Calculated properties

1. PdIn2 (space group I4/mcm, #140): BEEF-vdW (remark: without LO-TO splitting) ω_max(Γ) 178 cm-1
2. barium hexafluoroplumbate(IV) (space group R-3, #148): DFT (r2SCAN) (remark: without LO-TO splitting) ω_max(Γ) 513 cm-1
3. SbGa3Se4Te2 (space group Cm): DFT (PBEsol) (remark: without LO-TO splitting) ω_max(Γ) 262 cm-1
4. A15 vanadium-gallium (space group Pm-3n, #223), (001) biaxial strain, ε = -3%: DFT (PBEsol) (remark: without LO-TO splitting) ω_max(Γ) 287 cm-1
5. NaInTe2 (space group C2, #5): PET-MAD-S 1.6 (machine-learned potential) (remark: without LO-TO splitting) ω_max(Γ) 188 cm-1
6. γ-MoC (space group P-6m2), -2% biaxial strain in the (0001) plane: DFT (r2SCAN) (remark: without LO-TO splitting) ω_max(Γ) 632 cm-1
7. NbZn2Ag (space group P4/mmm): hybrid DFT (HSE06) (remark: without LO-TO splitting) ω_max(Γ) 203 cm-1
8. Ti4Zn (space group I4/mmm, #139), (100) biaxial strain, ε = +2.4%: DFT (PBEsol) (remark: without LO-TO splitting) ω_max(Γ) 242 cm-1
9. beta-GaSe (space group P63/mmc), +2% biaxial strain in the (10-10) plane, other dimensions held: HSE06+D3 (remark: without LO-TO splitting) ω_max(Γ) 307 cm-1; vs expt.: unstrained GaSe (hexagonal layered (beta), P63/mmc): highest zone-centre phonon = 306.4 cm⁻¹ (single crystal, Raman scattering)
10. Li2Nb2Se3S (space group P3m1): hybrid DFT (HSE06) (remark: without LO-TO splitting) ω_max(Γ) 424 cm-1
11. CaNi4SiP2 (space group P4/mmm, #123): PET-OMat-S (machine-learned potential) (remark: without LO-TO splitting) ω_max(Γ) 358 cm-1
12. Pb2Si3C4Ge (space group R3m), at 6 GPa: PET-OMat-S (machine-learned potential) (remark: without LO-TO splitting) ω_max(Γ) 869 cm-1
13. Cd5SSe3Te (space group R3m, #160): DFT (PBEsol) (remark: without LO-TO splitting) ω_max(Γ) 273 cm-1
14. Ba4SiGeO4Se4 (space group Pm, #6): DFT (r2SCAN) (remark: without LO-TO splitting) ω_max(Γ) 897 cm-1
15. Pt3Ag2Cu (space group P-3m1), -2% uniaxial strain along [11-20]: DFT (PBEsol) (remark: without LO-TO splitting) ω_max(Γ) 242 cm-1
16. HgZn4Se2Te3 (space group R3m): DFT (PBEsol) (remark: without LO-TO splitting) ω_max(Γ) 215 cm-1
17. AgScSnO4 (space group I-4): DFT (r2SCAN) (remark: without LO-TO splitting) ω_max(Γ) 754 cm-1
18. CaAg2GeS4 (space group I222, #23), [100] axis strained uniaxially by +1.5%: DFT (PBEsol) (remark: without LO-TO splitting) ω_max(Γ) 383 cm-1
19. LaAu2Zn2 (space group I4/mmm, #139), [001] axis strained uniaxially by +1%: hybrid DFT (HSE06) (remark: without LO-TO splitting) ω_max(Γ) 157 cm-1
20. Ba2ScVO6 (space group Fm-3m, #225): PET-OMAD-S (machine-learned potential) (remark: without LO-TO splitting) ω_max(Γ) 743 cm-1
21. CrGe2 (space group I4/mmm): DFT (r2SCAN) (remark: without LO-TO splitting) ω_max(Γ) 287 cm-1
22. NaAg3ZrSe4 (space group P-43m, #215): DFT (PBEsol) (remark: without LO-TO splitting) ω_max(Γ) 275 cm-1
23. Cd3ZnSeTe3 (space group R3m, #160): hybrid DFT (HSE06) (remark: without LO-TO splitting) ω_max(Γ) 211 cm-1
24. TiSnTe4 (space group P2221, #17): PET-MAD-S 1.6 (machine-learned potential) (remark: without LO-TO splitting) ω_max(Γ) 266 cm-1